{"formula": "TaHfC2", "sg": "P4/mmm", "xc": "revPBE", "average DOS within approximately ±0.2 eV of the Fermi level [states/eV per atom]": 0.266, "mean carrier speed at the Fermi energy [10⁵ m/s]": 7.986}
{"formula": "RuWN", "sg": "P4/nmm", "case": "in the ZrWN lattice", "xc": "DFT-PBE", "average DOS within approximately ±0.2 eV of the Fermi level [states/eV per atom]": 0.953}
{"formula": "ZrTaCN", "sg": "P3m1", "xc": "DFT-r2SCAN", "average DOS within approximately ±0.2 eV of the Fermi level [states/eV per atom]": 0.196, "mean carrier speed at the Fermi energy [10⁵ m/s]": 5.081}
{"formula": "AuCu3-type YIn3", "xc": "DFT-r2SCAN", "average DOS within approximately ±0.2 eV of the Fermi level [states/eV per atom]": 0.420, "mean carrier speed at the Fermi energy [10⁵ m/s]": 7.553}
{"formula": "CaRu2P2", "sg": "I4/mmm", "case": "on the lattice of LaRu2P2", "xc": "DFT-r2SCAN", "average DOS within approximately ±0.2 eV of the Fermi level [states/eV per atom]": 0.331, "ħω_p (directional average) [eV]": 4.075, "Drude ħω_p (ab-plane component) [eV]": 4.067, "ωp ∥ c [eV]": 4.092, "direction-averaged resistivity scaling figure of merit (ρ0λ) [10⁻¹⁶ Ω m²]": 18.50, "basal-plane ρλ [10⁻¹⁶ Ω m²]": 18.76}
{"formula": "NaCl-type scandium antimonide", "case": "P = 4.5 GPa", "xc": "DFT-r2SCAN", "average DOS within approximately ±0.2 eV of the Fermi level [states/eV per atom]": 0.147}
{"formula": "bcc tungsten", "case": "+2% (111) biaxial strain, out-of-plane dimension fixed", "xc": "DFT (LDA)", "average DOS within approximately ±0.2 eV of the Fermi level [states/eV per atom]": 0.476, "mean carrier speed at the Fermi energy [10⁵ m/s]": 7.981, "ħω_p (directional average) [eV]": 7.671, "Drude ħω_p (ab-plane component) [eV]": 7.625, "ωp ∥ c [eV]": 7.763, "direction-averaged resistivity scaling figure of merit (ρ0λ) [10⁻¹⁶ Ω m²]": 8.050, "measured": "W (Im-3m): product of resistivity and mean free path 10.1 10⁻¹⁶ Ω m² (film, by Fuchs' model, Fuchs-Sondheimer fit of resistivity against thickness); unstrained W (Im-3m): plasma energy 7 eV (infrared surface-wave interferometry), plasma energy 6.4 eV, plasma energy 6.2 eV (295 K, Drude fit)"}
{"formula": "BaIr2P2", "sg": "I4/mmm", "xc": "BLYP", "average DOS within approximately ±0.2 eV of the Fermi level [states/eV per atom]": 0.545}
{"formula": "yttrium hexaboride", "sg": "Pm-3m", "case": "P = 2.5 GPa", "xc": "DFT-PBE", "average DOS within approximately ±0.2 eV of the Fermi level [states/eV per atom]": 0.119}
{"formula": "CsCl-type ZrZn", "xc": "DFT-PBEsol", "average DOS within approximately ±0.2 eV of the Fermi level [states/eV per atom]": 0.279, "modulus of rigidity (Hill average) [GPa]": 49.92, "E_VRH [GPa]": 131.3, "stiffness matrix element C11 [GPa]": 153.2, "stiffness matrix element C12 [GPa]": 101.3, "stiffness matrix element C44 [GPa]": 77.22}
{"formula": "NiAl2", "sg": "P-3m1", "xc": "DFT (LDA)", "average DOS within approximately ±0.2 eV of the Fermi level [states/eV per atom]": 0.400}
{"formula": "B2 MgAg", "sg": "Pm-3m", "xc": "DFT (LDA)", "average DOS within approximately ±0.2 eV of the Fermi level [states/eV per atom]": 0.274, "mean carrier speed at the Fermi energy [10⁵ m/s]": 13.17, "modulus of rigidity (Hill average) [GPa]": 38.92, "E_VRH [GPa]": 101.7, "stiffness matrix element C11 [GPa]": 109.1, "stiffness matrix element C12 [GPa]": 76.75, "measured": "C11 83.8 GPa (single crystal, 300 K, ultrasonic pulse-echo), C12 56 GPa (B2, single crystal, 298 K)"}